Computed values

According to PBEsol, F6 Li1 Na1 Pd1 in P312 has a bulk modulus B0 of 32 GPa.
At the r2SCAN level, MgCa2F6 in P-31m (-3% uniaxial strain along [0001]) shows a softest optical mode frequency at q = 0 (negative if unstable) of -86.43 cm⁻¹, a relative permittivity εr (electronic contribution, averaged over directions) of 2.087, a long-wavelength refractive index n∞ averaged over polarisation directions of 1.445 and a birefringence n∥ − n⊥ relative to the optic axis of -0.044.
According to PBEsol, Ag2 Sn1 in C2/c has a V/N of 19 Å3/atom.
At the LDA level, Ca1 O3 Sr2 in P-3m1 shows a bulk modulus B0 of 110 GPa.
At the HSE06 level, Ga2B4As3N3 in P3m1 shows a density of states within about 0.4 eV of the Fermi energy of 0.109 states/eV per atom.
At the LDA level, A15 V3Au in Pm-3n shows a V/N of 14 Å3/atom. Measurements on V3Au (Pm-3m) find a volume of 15.57 Å³/atom (diffraction).
At the r2SCAN+rVV10 level, Pd1 Pt1 Ru2 in P4/mmm (at the lattice parameters of Fe2PtPd) shows a density of states within about 0.2 eV of the Fermi energy of 1.312 states/eV per atom and an average electron speed at the Fermi level of 4.235 10⁵ m/s.
At the PBEsol level, Cu1 Fe1 O6 Sr2 in R-3 (at the lattice parameters of Sr2FeAuO6) shows a magnetic moment per atom of 0.4 μ_B/atom.
At the PBEsol level, ordered Hg0.5Zn0.5S in Pmn21 shows a formation energy from the elements of -0.5 eV/atom.
At the PBEsol level, Ba3 S6 Sn1 Sr2 in C2 shows a static εr of 25.
At the r2SCAN+rVV10 level, Hf1 Pt1 S6 V1 in P3m1 shows a magnetic moment per atom of 0.1 μ_B/atom.
At the rVV10 level, Bi6 S2 Se2 Te5 in C2/m shows a directionally averaged hole effective mass (harmonic mean) of 0.172 mₑ, a Voigt–Reuss–Hill shear modulus of 18.04 GPa, a Hill-averaged Young's modulus of 45.52 GPa and a Poisson's ratio (Hill) of 0.262.
According to PBEsol, Cu4 O4 Pb1 Sr1 in I-4m2 has a formation energy from the elements of -1.0 eV/atom.
At the r2SCAN+D3(BJ)-ATM level, Ge1 Mg2 O4 in I-42d shows a V/N of 12 Å3/atom. Experiment gives Ge1 Mg2 O4 (Fd-3m) a volume of 10.01 Å³/atom (diffraction).
At the mTASK level, Ag1 Cl6 Ge1 K1 in F-43m shows an electron effective mass m* of 0.67 mₑ.
According to SevenNet-0 (machine-learned potential), Na1 Rb1 S2 Zn1 in C2/c has a softest optical mode frequency at q = 0 (negative if unstable) of 37.75 cm⁻¹.